Calculated properties

r²SCAN gives a neutral copper antisite on the bismuth site in Bi2CuPd9 (P4/mmm, #123) (periodic cell with 24 atoms) a mean outward shift of the defect site's first shell of neighbours of -0.062 Å and a largest shift of a host atom of 0.101 Å.

GGA-PBEsol predicts that a strontium-on-rubidium substitution in ordered Rb0.8K0.2F (I4/m, #87) (1/12 substitution) has a substitution energy of 0.00 eV.

SevenNet-0 (machine-learned potential) predicts that Au3Sn3Sr (Pmmn, #59) (remark: doubtful: it relaxed to a cell whose proportions differ from the given one's by over 8%) has a shear modulus (Hill average) of 9.65 GPa, a Young's modulus (Hill average) of 27.38 GPa, a Poisson's ratio (Hill average) of 0.418, a longitudinal speed of sound in a polycrystal of 2.652 km/s, a transverse speed of sound in a polycrystal of 0.995 km/s and an elastic Debye temperature of 114.7 K.

r²SCAN gives the (100) surface plane of NbTa2W5 (I4/mmm, #139) (d_slab = 6.8 Å) a density of states within about 0.2 eV of the Fermi level of 0.865 states/eV per atom.

r²SCAN gives Al2Co4ScZr (P4/mmm, #123) a volume of 13.6 Å³ per atom.

r²SCAN gives CaCuPdZn (R3m, #160) a density of states within about 0.4 eV of the Fermi level of 0.394 states/eV per atom.

MACE-MPA-0 (machine-learned potential) predicts that Co4Ge4NbTi2 (Immm, #71) has a volume of 13.9 Å³ per atom.

mTASK gives a chlorine-on-sulfur substitution in SSb2Se2 (R3m, #160) (1/7 substitution) a theoretical widest gap near the Fermi level of 1.188 eV and a theoretical gap between filled and empty levels of 0.000 eV. In experiments on SSb2Se2 (alloy, Pnma), the band gap is 1.25 eV (nanostructure, optical absorption).

r²SCAN gives the (11-20) surface of Fe2Si (P-3m1) (3.9 Å film) (remark: doubtful: it includes the strain energy of another functional's geometry) a surface energy of 1.70 J/m².

HSE gives a neutral platinum antisite on the vanadium site (site 1 of 4) in PtV15 (Pm-3m, #221) (32-atom supercell, V-rich conditions) (remark: doubtful: it includes the strain energy of another functional's geometry) a formation energy of 0.54 eV.

r²SCAN gives the (100) surface plane of ordered In0.6Ga0.4As0.6Sb0.4 (Imm2, #44) (d_slab = 8.6 Å) an ionization potential of 4.80 eV.

v2-sregTM gives the (101) surface of Zr2Sn (I4/mcm) (6.6 Å film) a work function of 3.64 eV.

r²SCAN+SOC gives a silicon-on-aluminum substitution in AlHf2 (I4/mcm, #140) (25% Si doping) a density of states within about 0.4 eV of the Fermi level of 0.870 states/eV per atom.

EAM (force field) gives CoCu4Ni3 (Fmm2, #42) a shear modulus (Hill average) of 63.98 GPa, a Young's modulus (Hill average) of 165.1 GPa, a highest zone-centre vibration of the computed cell of 298.2 cm⁻¹, an energy of mixing from NiCu and CoCu in the Pmma structure of 0.424 meV/atom, a Poisson's ratio (Hill average) of 0.290 and a longitudinal speed of sound in a polycrystal of 4.955 km/s.

HISS gives the (001) surface plane of PtY3 (Pnma, #62) (d_slab = 16.1 Å) a work function of 3.38 eV.

GGA-PBEsol gives a mercury-on-aluminum substitution (5-fold site) in Al2CoCu3Ti2 (Pm, #6) (1/8 substitution) a density of states within about 0.4 eV of the Fermi level of 0.700 states/eV per atom.